Computed values

DFT-PBE gives In3Al3B2N8 (P3m1) a density of 5.082 g/cm³, a mean distance to the nearest neighbour of 1.820 Å, a lattice constant a of 3.168 Å, a lattice constant c of 21.01 Å and a mean distance from the Al site to its 4 nearest neighbours of 1.920 Å.
MACE-MPA-0 (machine-learned potential) gives Al1 C2 Ga1 Mo4 (No. 187) a volume of 13.3 Å³/atom.
MACE-MPA-0 (machine-learned potential) predicts that I2 O1 Sr2 (No. 72) (+0.5% (100) biaxial strain) has an energy relative to the unstrained cell of 0.187 meV/atom and a mean in-plane stress, positive in tension of 0.182 GPa.
DFT-PBEsol predicts that Sb2 Sn3 Te6 (No. 12) (+1% (010) biaxial strain) has a volume of 32.2 Å³/atom.
PET-OMat-S (machine-learned potential) predicts that Fe1 Mn5 Sn2 (No. 38) has a bulk modulus of 173 GPa.
MACE-MPA-0 (machine-learned potential) gives alpha-LiH2N (I-4) (at 2 GPa) a volume of 7.9 Å³/atom. Experiment gives LiH2N (I-4) at ambient pressure a volume of 8.15 Å³/atom (diffraction).
DFT-PBE predicts that CaHfTa2O8 (P2) has a volume of 12.7 Å³/atom.
SevenNet-0 (machine-learned potential) gives orthorhombic indium(II) sulfide (+4.5% shear deformation between [100] and [001]) (remark: doubtful: it relaxed to a cell whose proportions differ from the given one's by over 8%) a lowest optical phonon at the zone centre (negative if imaginary) of 27.09 cm⁻¹.
DFT (r2SCAN) gives AgCuS (copper silver sulfide) (No. 63) (under uniaxial strain of +2.4% in the [100] direction, other dimensions fixed) a mean distance to the nearest neighbour of 2.332 Å, a shortest distance from Cu to its first shell of neighbours of 2.280 Å and a longest distance from Cu to its first shell of neighbours of 2.315 Å.
DFT-PBEsol predicts that Cu (copper) (No. 213) has a density of 8.990 g/cm³, a mean distance to the nearest neighbour of 2.423 Å, a lattice constant a of 6.169 Å and a mean distance from the Cu site to its 12 nearest neighbours of 2.550 Å. Measurements on Cu (Fm-3m) find a density of 8.92 g/cm³ (annealed).
optB88-vdW predicts that Bi4Ti3O12 (C2/m) (at 8 GPa) has a hole mass (harmonic mean over directions) of 1.584 m_e.
hybrid DFT (HSE06) predicts that a nanosheet of GaTe (gallium monotelluride) (uniaxial ΔL/L_0 = +2% along the in-plane direction orthogonal to a shortest lattice vector) has a theoretical band gap of 2.14 eV.
revTPSS gives Bi1 Fe2 In1 O6 (No. 146) a theoretical smallest direct gap of 0.971 eV.
DFT-PBEsol predicts that O3 S6 Te1 W2 (No. 65) has a density of 4.537 g/cm³, a mean distance to the nearest neighbour of 2.130 Å, a lattice constant a of 9.196 Å, a lattice constant b of 15.28 Å, a lattice constant c of 3.831 Å and a mean distance from the Te site to its 2 nearest neighbours of 1.916 Å.
DFT (LDA) predicts that LaCrGe3 (P63/mmc) (-1% biaxial strain in the (0001) plane) has a density of states within about 0.2 eV of the Fermi level of 0.377 states/eV per atom, a spin polarisation near the Fermi level of -53.46 % and a largest spin moment on one atom of 1.221 μB. Experiment gives unstrained LaCrGe3 (hexagonal BaNiO3-type, P63/mmc) an ordered moment of 1.22 μB (for Cr, neutron diffraction).
GW (G0W0@PBEsol) predicts that Al1 B3 N4 (No. 187) has a theoretical smallest direct gap of 5.259 eV.